At the DFT-PBE level, RuNi₂Cu₂ in C2/m (+3% biaxial strain in the (100) plane) shows a calculated energy band gap of 0.00 eV.
According to DFT-PBE, PtCoNi₂Si₈ in Cm has a ΔEf of -0.41 eV/atom.
At the HSE06@PBE level, Ba2BiTaO6 in Fm-3m shows a calculated minimum direct energy gap of 3.746 eV. In the lab, Ba2BiTaO6 (R-3) shows a band gap of 3.2 eV (film, 40 nm, optical absorption).
At the DFT (LDA) level, Pb₂ZrTiO₆ in I4mm (-2.4% biaxial strain in the (001) plane) (remark: doubtful) shows a CBM effective mass of 0.82 m_e.
At the PET-OMat-S (machine-learned potential) level, ordered W₀.₅Mo₀.₅N in P6₃/mmc (-1.5% uniaxial strain along [0001]) shows a mean atomic volume of 10.1 Å3/atom.
According to PBEsol+D3(BJ), SiC in P3m1 (+1.2% biaxial strain in the (10-10) plane) has a calculated minimum direct energy gap of 2.715 eV. As measured, unstrained SiC (cubic, F-43m) has a smallest direct gap of 6.0 eV (300 K).
At the PET-OMAD-S (machine-learned potential) level, ordered Sn₀.₁Si₀.₄Ge₀.₅ in I4̄m2 shows a mean atomic volume of 22.5 Å3/atom.
According to DFT-PBEsol, LiPO₃ in R3̄c has an ε(0) of 7.1.
According to DFT-PBEsol, Fe₃Co₂ in I4/mmm has a mean atomic volume of 11.0 Å3/atom.
At the DFT (LDA) level, AlB₅As₆ in Amm2 (at 0.5 GPa) (remark: doubtful) shows a DOS within ~0.4 eV of EF of 0.080 states/eV per atom.
At the GW (G₀W₀@PBE) level, Sr₂CaO₃ in P3̄m1 (-2.4% biaxial strain in the (0001) plane) shows a calculated energy band gap of 5.13 eV.
At the PBE+D3(BJ) level, Li₂Nb₄O₁₁ in C2/m (at 9 GPa) shows a mean atomic volume of 11.7 Å3/atom.
According to MEAM (force field), Pt₃Cu in Pmmm (at 7.5 GPa) has a mean atomic volume of 14.0 Å3/atom.
At the DFT-PBE level, GeSi₂O₆ in C2 (-1.6% uniaxial strain along [001]) shows a mean atomic volume of 13.5 Å3/atom.
At the DFT-PBE level, ordered Sc₀.₂₅Ga₀.₇₅N in Pm3̄m (+1.5% biaxial strain in the (110) plane) (remark: without LO-TO splitting) shows a highest phonon wavenumber at q = 0 (without LO–TO splitting) of 550 cm⁻¹.
At the DFT-r2SCAN level, B2 AuZn in Pm3̄m shows a mean atomic volume of 15.7 Å3/atom. Experimentally, it has a volume of 16.23 Å³/atom (diffraction).